theta-Ni2Si (P63/mmc): theory against experiment

Lattice constant a. Experiment gives 3.805 Å (diffraction). Calculations give 3.913 Å with PBE, 3.841 Å with LDA, 3.872 Å with r2SCAN and 3.87 Å with PBEsol.

Volume. Experiment gives 10.22 Å³/atom (diffraction) and 10.51 Å³/atom (diffraction). Calculations give 10.88 Å³/atom with rev-vdW-DF2, 10.98 Å³/atom with MACE-MPA-0 (machine-learned potential), 10.56 Å³/atom with revTPSS, 10.95 Å³/atom with PET-OMat-S (machine-learned potential), 10.61 Å³/atom with AM05, 10.94 Å³/atom with SevenNet-0 (machine-learned potential), 11.03 Å³/atom with PBE, 10.99 Å³/atom with PW91, 11.03 Å³/atom with LAK, 10.62 Å³/atom with PBEsol, 10.65 Å³/atom with r2SCAN, 12.71 Å³/atom with GFN1-xTB (tight binding), 10.62 Å³/atom with HSE06 and 10.36 Å³/atom with LDA.

Density. In the lab it is 7.91 g/cm³ (θ, hexagonal, high-temperature). Calculations give 7.303 g/cm³ with PBE, 7.58 g/cm³ with PBEsol, 7.56 g/cm³ with r2SCAN and 7.757 g/cm³ with LDA.